Computed values

According to r²SCAN+U, tetragonal Ba<sub>2</sub>NiF<sub>6</sub> (space group I4/mmm, tetragonal) has a largest atomic moment of 1.72 μB, a magnetisation of 0.00 T and a lead of parallel spins over the best other order of -49 meV per magnetic atom. When Ba2NiF6 (I4/mmm) is measured, the ordered moment is 1.9 μB (tetragonal, for Ni, 4.2 K). According to r²SCAN+U+rVV10, hexagonal CsNiCl<sub>3</sub> (cesium nickel chloride) (space group P6<sub>3</sub>/mmc, hexagonal) has a largest atomic moment of 1.67 μB, a magnetisation of 0.00 T and a lead of parallel spins over the best other order of -4 meV per magnetic atom. Experiment gives it an ordered moment of 1.1 μB (for Ni, neutron diffraction).